r2SCAN gives NiAgCu2 (#119) an a of 3.709 angstrom, a c of 7.346 angstrom, a mass per unit volume of 9.649 g/cm^3, an avg. NN distance r_NN of 2.610 angstrom, a minimum first-shell distance around Cu of 2.610 angstrom and a distance from Cu to its farthest first-shell neighbor of 2.623 angstrom. r2SCAN gives Fe2Co7Pt (#156) a magnetic moment per atom of 1.84 μ_B/atom. PBE0@PBE gives antifluorite Rb2Te (Fm-3m) a calculated electronic band gap of 3.31 eV. As measured, Rb2Te (phase not stated) has a band gap of 3.3 eV. LDA gives MnP-type PtGe (Pnma) (+2.25% biaxial strain in the (001) plane) an a of 5.828 angstrom, a lattice parameter b of 3.752 angstrom, a c of 5.900 angstrom, a mass per unit volume of 13.78 g/cm^3, an avg. NN distance r_NN of 2.477 angstrom and a minimum first-shell distance around Pt of 2.477 angstrom. Experiment gives PtGe (Pnma) a = 5.719, b = 3.697, c = 6.084 Å (diffraction, on the paper's own axes). PBE0@PBE predicts that Al6P5As (#115) (at 1 GPa) has a calculated lowest direct bandgap of 2.822 eV. WC predicts that rock-salt PbSe (Fm-3m) (-3% uniaxial strain along [111], other dimensions held) has an energy relative to the unstrained structure of 6.135 meV/atom and a stress along the uniaxial loading direction (positive for tension) of -2.242 GPa. PET-OMat-S (machine-learned potential) predicts that Pd2In (P63/mmc) (at 6 GPa) has a V/N of 16.4 Å³ per atom. r2SCAN predicts that Ag2PdBr4 (P4/mmm) (on the lattice of K2PdBr4) has an average electron effective mass of 0.83 m0. HSE06@PBE predicts that Bi3AlO6 (#146) has a calculated lowest direct bandgap of 3.598 eV. MACE-MPA-0 (machine-learned potential) predicts that LiAgTe (F-43m) has a longitudinal wave speed c_L in a polycrystal of 3.125 km s⁻¹, a shear sound speed (polycrystalline) of 1.548 km s⁻¹ and an elastic-constant Debye temperature T_D of 178.7 K. PET-OMat-S (machine-learned potential) gives PbSiCSn (#8) a V/N of 21.4 Å³ per atom. GLLB-SC gives GeSi2O6 (#21) a calculated lowest direct bandgap of 8.218 eV. MACE-MPA-0+D3(BJ) (machine-learned potential) gives P-AuBr a lowest zone-center optical phonon frequency (negative if imaginary) of 22.50 cm-1. PBE gives Pb2RuNbO6 (#87) a D(E) averaged from about 0.4 eV below to about 0.4 eV above E_F of 0.305 states/eV per atom, a spin polarisation of the electronic states near the Fermi level of -61.94 % and a highest spin magnetic moment among all atomic sites of 0.773 μB. PBEsol gives ScLa2AlO6 (#146) a hole effective mass m_h* harmonically averaged over directions of 1.892 m0. PBEsol gives ordered Hf0.5Zr0.5O2 (#59) a lowest zone-center optical phonon frequency (negative if imaginary) of 41.48 cm-1, an ε_∞ (isotropic average) of 5.364 and a directionally averaged long-wavelength refractive index of 2.316.